DFT results

* Y₂GeO₅ (space group Cmc2₁), at the lattice parameters of Bi₂GeO₅: PBEsol (remark: without LO-TO splitting) highest-frequency Γ mode without LO–TO splitting 762 cm^-1
* MgCd2S3 (space group Immm): SCAN+rVV10 mean atomic volume 19.3 Å³ per atom
* Fe3Co4Ge (space group P4/mmm), at 8 GPa: AM05 electronic DOS in a window of about ±0.2 eV centered on the Fermi energy 0.836 states/eV per atom, spin polarisation in the vicinity of the Fermi level -55.55 %, largest atomic spin magnetic moment 2.701 μB
* MgSn₂ZnSe₄ (space group P4̄2m): r2SCAN volumetric mass density 4.364 g/cm³, mean distance to the closest neighbouring atom 2.605 angstrom, unit-cell parameter a 6.058 angstrom, cell length c 6.667 angstrom, average distance from the Sn site to its 4 nearest neighbors 2.906 angstrom
* InAl3P2As2 (space group Cmm2): PBE0 mean atomic volume 22.8 Å³ per atom
* AgCuCdGeS₄ (space group I4̄): PET-MAD-S 1.6+D3(BJ) (machine-learned potential) second-order elastic constant C44 26.35 GPa, Voigt-Reuss-Hill Poisson ratio ν_VRH 0.377, vL (polycrystal) 4.378 km/s, isotropic aggregate VS 1.944 km/s, ΘD (elastic) 237.0 K
* TaMo₂Si₂C₅ (space group P3m1): HSE06 mean atomic volume 11.9 Å³ per atom
* AuZn₂ (space group C2/m): PBEsol formation energy -0.16 eV per atom
* LaZrCo2Si2 (space group P-3m1), -2% biaxial strain in the (0001) plane: OFR2 electronic DOS in a window of about ±0.2 eV centered on the Fermi energy 0.846 states/eV per atom
* MoAlN₂ (space group I4₁/amd): PBEsol lowest optical phonon frequency at Γ (imaginary shown as negative) -125.0 cm^-1
* Zn₂BiS (space group R3̄m): PBEsol mean atomic volume 19.8 Å³ per atom
* Li₂HfIn₃ (space group P4/mmm): HISS mean atomic volume 19.4 Å³ per atom
* Cu₄SnSb (space group P4/mmm): PBEsol (remark: without LO-TO splitting) highest-frequency Γ mode without LO–TO splitting 209 cm^-1
* Ba₂V₂Se₂OF₂ (space group I4/mmm), ε_[100] = -0.75%, uniaxial: HSE06 (remark: not the ground state) calculated bandgap energy 1.58 eV
* SrZn₂P₂ (space group I4/mmm): HSE06 calculated minimum direct band gap 1.365 eV [measured: SrZn2P2 (P-3m1): smallest direct gap = 1.89 eV (powder, diffuse reflectance)]
* BeCu₂BrCl₃ (space group Cm), (010) in-plane biaxial strain of -1.6%: HSE06 calculated bandgap energy 3.88 eV
* MgZn₂WO₆ (space group R3): LMBJ calculated minimum direct band gap 3.990 eV
* AlSc₄Zr (space group P4/mmm): PBEsol second-order elastic constant C33 90.74 GPa, second-order elastic constant C44 62.49 GPa, direction-averaged ωp 2.848 eV, Drude ħω_p (ab-plane component) 3.082 eV, intraband plasma energy for polarisation parallel to the c axis 2.309 eV, ρ0λ averaged over transport directions 16.70 10⁻¹⁶ Ω m²
* Cd3SnSe4 (space group I-42m): optPBE-vdW (remark: doubtful: the cell is unstable against strain in DFT) second-order elastic constant C11 47.31 GPa, second-order elastic constant C12 37.14 GPa, second-order elastic constant C13 36.64 GPa, second-order elastic constant C33 46.75 GPa, second-order elastic constant C44 -2.59 GPa
* LaPtNiSn (space group R3m): HISS+SOC calculated bandgap energy 0.00 eV
* Sc₂S₃ (space group C2/m), ε_[010] = -0.75%, uniaxial: r2SCAN strain energy 0.453 meV per atom, uniaxial stress (tension positive) -0.913 GPa
* Hg₂Zn₄S₅Se (space group R3m): PET-OMat-S (machine-learned potential) formation energy -0.55 eV per atom
* ordered Ge₀.₇₅Si₀.₂₅ (space group R3m): rMS-RPBEl calculated minimum direct band gap 0.560 eV
* Pb₂BiNbO₆ (space group C2/m): MACE-MPA-0 (machine-learned potential) mean atomic volume 15.6 Å³ per atom